Computed values

formula & space group & system & theory & V/N [Å^3/atom] & expt. \\
\hline
LiMg intermetallic & #187 & -1.5% biaxial strain parallel to (10$\bar{1}$0) & MEAM (force field) & 21 & - \\
α-sodium disulfide & #189 & -1% axial strain in the [1$\bar{1}$00] direction & DFT (PBE) & 23 & unstrained NaS (R-3m): volume = 26.23 Å³/atom (diffraction) \\
cinnabar (HgS) & P3221 & - & PET-MAD-S 1.6+D3(BJ) (machine-learned potential) & 24 & volume = 23.55 Å³/atom (diffraction) \\
Dy2FeC4 & Ibam & - & DFT (PBE) & 13 & - \\